Crystal, Space group, Functional, P-wave velocity [km s⁻¹], Shear sound velocity [km s⁻¹], Characteristic Debye temperature Θ [K], measured
Ni2NbSn, Fm-3m, PBE+D3, 5.07, 2.11, 280, "Debye temperature 206 K (calorimetric, low-temperature specific heat)"
marcasite-type RuSb2, Pnnm, r2SCAN+D3, 5.30, 3.18, 375, "Debye temperature 359 K (single crystal, calorimetric, specific heat)"
Al20Ti2La, "Fd-3m, no. 227", vdW-DF-cx, 7.28, 4.42, 563, -
B33 NiZr, -, MS2, 5.25, 2.43, 315, Debye temperature 270 K (CrB type)